Calculated properties

1. Pd2Ni2GeSi3 (space group Pm): GGA-PBEsol volume 13.6 Å³ per atom
2. FeSi (space group Pm-3m): SevenNet-l3i5 (machine-learned potential) volume 10.7 Å³ per atom
3. AgInPBr (space group I212121): LDA volume 26.7 Å³ per atom
4. TiO2 (space group Pnma): GGA-PBE volume 17.1 Å³ per atom; vs expt.: TiO2 (P42/mnm): volume = 10.39 Å³/atom (diffraction)
5. NaRhO2 (space group Fd-3m): GGA-PBE volume 11.1 Å³ per atom; vs expt.: NaRhO2 (R-3m): volume = 10.75 Å³/atom (diffraction)
6. Na2CuF4 (space group P21/c): SevenNet-l3i5 (machine-learned potential) volume 12.8 Å³ per atom; vs expt.: volume = 12.26 Å³/atom (diffraction)
7. tantalum dioxide (space group I41/a): GGA-PBE volume 11.9 Å³ per atom
8. Si4Ge3C (space group P-43m), +3% biaxial strain in the (111) plane: PET-OMat-S (machine-learned potential) volume 19.3 Å³ per atom
9. GeSc2Te4 (space group I-4m2): optB88-vdW volume 29.8 Å³ per atom
10. AlBNP (space group P-6m2): r²SCAN+D3(BJ) volume 15.6 Å³ per atom
11. Ge7SeTe6 (space group R3), -2.4% biaxial strain in the (0001) plane: PET-MAD-S 1.6 (machine-learned potential) volume 27.2 Å³ per atom
12. Pb2HfSnO6 (space group P4/m), -1.5% biaxial strain in the (001) plane: GGA-PBEsol volume 13.3 Å³ per atom
13. Sc5Al2P7 (space group C2/m), +1% biaxial strain in the (010) plane: r²SCAN volume 18.5 Å³ per atom
14. Pt8GeSi7 (space group Pm): r²SCAN volume 15.3 Å³ per atom
15. copper, at 10 GPa: PBE+D3(BJ) volume 10.8 Å³ per atom; vs expt.: Cu (Fm-3m) at ambient pressure: volume = 11.58 Å³/atom (diffraction)
16. Mo3WS8 (space group Imm2), -2% biaxial strain in the (010) plane: PET-OMat-S+D3(BJ) (machine-learned potential) volume 17.0 Å³ per atom
17. indium phosphide, +1.2% biaxial strain in the (110) plane: PET-MAD-S 1.6 (machine-learned potential) volume 26.1 Å³ per atom; vs expt.: unstrained InP (F-43m): volume = 25.27 Å³/atom (diffraction)
18. Na6S5O (space group P31m): GGA-PBEsol volume 20.8 Å³ per atom
19. trivanadium tetrasulfide (space group C2/m), spins ferromagnetic: GGA-PBE volume 15.6 Å³ per atom; vs expt.: V3S4 (C2/m): volume = 15.62 Å³/atom (diffraction)
20. Ni4GeSi3 (space group P21), at 10 GPa: GGA-PBE volume 11.3 Å³ per atom
21. Nb4VN5 (space group I4/mmm), +3% biaxial strain in the (100) plane: MACE-MPA-0 (machine-learned potential) volume 10.9 Å³ per atom
22. Ti2NbVN4 (space group R3m), -3% biaxial strain in the (10-10) plane: GFN1-xTB (tight binding) (remark: doubtful: it relaxed to a cell whose proportions differ from the given one's by over 8%) volume 8.0 Å³ per atom
23. Hf2Ge (space group I4/mcm), +2% biaxial strain in the (001) plane: MACE-MPA-0 (machine-learned potential) volume 19.9 Å³ per atom
24. SnMoS2Se2 (space group P3m1), +1.5% biaxial strain in the (0001) plane: r²SCAN+rVV10 volume 22.0 Å³ per atom
25. GaAl2As3 (space group P3m1): LDA volume 22.6 Å³ per atom
26. KNaBr2 (space group P-3m1): GGA-PBEsol volume 30.3 Å³ per atom
27. Mn3Ir3Sn2 (space group P4mm): PET-OMat-S (machine-learned potential) volume 15.5 Å³ per atom
28. GaAs (space group P63/mmc), at 1.5 GPa: LDA volume 22.1 Å³ per atom; vs expt.: GaAs (F-43m) at ambient pressure: volume = 22.59 Å³/atom (diffraction)
29. wurtzite aluminum phosphide (space group P63mc): r²SCAN volume 20.6 Å³ per atom
30. Mg2Zn2S3Se (space group Amm2), -2% biaxial strain in the (100) plane: GGA-PBE volume 21.9 Å³ per atom
31. WReSe3Te (space group P3m1), at 6 GPa: r²SCAN+rVV10 volume 20.0 Å³ per atom
32. GaAlN2 (space group P3m1), +3.6% uniaxial strain along [1-100]: GGA-PBE volume 11.4 Å³ per atom